Computed values

Calculations on NiPt [R-3m, #166] with DFT (r2SCAN) yield a magnetization M of 0.57 Bohr magnetons per atom. Experiment gives Ni0.5Pt0.5 (alloy, Fm-3m) a saturation moment per atom of 0.22 μB (average moment per atom).

With DFT (PBE), we obtain for Fe2Ni [Fd-3m, #227] a magnetization M of 1.66 Bohr magnetons per atom.

Calculations on V2WMoS8 [P-6m2, #187] (under biaxial strain of -0.75% in the (0001) plane) with DFT (LDA) yield a magnetization M of 0.00 Bohr magnetons per atom.

Calculations on Nb2ZrMoO8 [Pmm2, #25] (+3% strain applied along the [010] axis) with revPBE (remark: doubtful: the cells may be in different spin or electronic states, so their differences needn't come from the stated change) yield a magnetization M of 0.15 Bohr magnetons per atom.

With DFT (PBE), we obtain for a 2D slab of vanadium dioxide a magnetization M of 0.33 Bohr magnetons per atom.

With DFT (PBE), we obtain for PbLaFe2O6 [R32] a magnetization M of 0.67 Bohr magnetons per atom.

With AM05, we obtain for PtFe2 [P-3m1] a magnetization M of 1.93 Bohr magnetons per atom.

With DFT (PBE), we obtain for ScMnCo [Amm2, #38] (under biaxial strain of -1% in the (100) plane) (remark: doubtful) a magnetization M of 0.26 Bohr magnetons per atom.